First-principles data

r²SCAN predicts that CsPt3In4 in #123 (no spin) has a theoretical energy gap of 0.00 eV.
r²SCAN predicts that Pm4Lu2O9 in Cm has a mean atomic volume of 14.5 A^3/atom.
r2SCAN+rVV10 predicts that Gd2Lu3P4 in #166 has an E_form of -1.58 eV per atom.
DD-r2SCANH with spin-orbit coupling gives monazite-type strontium selenate a bandgap difference (lowest direct − fundamental, DD-r2SCANH) of 0.03 eV.
r2SCANh gives CsMg2Se2Br in #26 a magnetization M of 0.00 μB per atom.
r²SCAN predicts that YCo3 in Cmcm has a mean atomic volume of 15.8 A^3/atom. As measured, YCo3 (R-3m) has a volume of 14.77 Å³/atom (diffraction).
r²SCAN gives double perovskite NaBa2IO6 a mean atomic volume of 14.5 A^3/atom.
r2SCAN+rVV10 gives Ni3UO6 in #148 an E_form of -1.98 eV per atom.
r²SCAN predicts that OsO3 in P6/mmm has a magnetization M of 0.00 μB per atom.
r²SCAN gives SrPd2Al2 in #139 a mean atomic volume of 20.6 A^3/atom.
r2SCAN+D4 gives VBrOF6 in P-1 a crystal density of 3.09 g/cm³.
r2SCAN+rVV10 gives K2Fe3CuAs4 in Ibam a theoretical energy gap of 0.00 eV.